Computed values

Within r2SCAN meta-GGA, Pb2SSe (C2/m) is found to have a volume per atom of 28.0 Å^3/atom.

BiInH6 (Fm-3m) was studied in DFT (PBEsol), where its volume per atom equals 16.0 Å^3/atom.

LuMnIn2Ga2 (Cmcm) was studied in DFT (PBE), where its volume per atom equals 21.0 Å^3/atom.

W2MoN3 (P3m1) was studied in DFT (PBE), where its volume per atom equals 11.9 Å^3/atom.

Within DFT (PBE), Rb3Au3Sb2 (R-3m) (-1.5% uniaxial strain along [0001]) is found to have a volume per atom of 35.1 Å^3/atom. As measured, unstrained Rb3Au3Sb2 (R-3m) has a volume of 32.49 Å³/atom (diffraction).

ordered Sn0.4375Ge0.125Si0.4375 (P3m1) (under 2 GPa) was studied in DFT (PBEsol), where its volume per atom equals 25.4 Å^3/atom.

Within PBE+U, Cd2VO4 (P4_322) is found to have a volume per atom of 13.4 Å^3/atom.

Within DFT (PBEsol), MgCoO2 (R-3m) is found to have a volume per atom of 9.2 Å^3/atom.